First-principles data

Sb (space group No. 141)
functional: WC
volume: 28.1 Å³ per atom
observed: Sb (R-3m): volume 30.14 Å³/atom (diffraction)

InSc2AlN4 (space group P-4m2), +0.75% biaxial strain in the (001) plane
functional: DFT-PBEsol
static dielectric constant: 12.1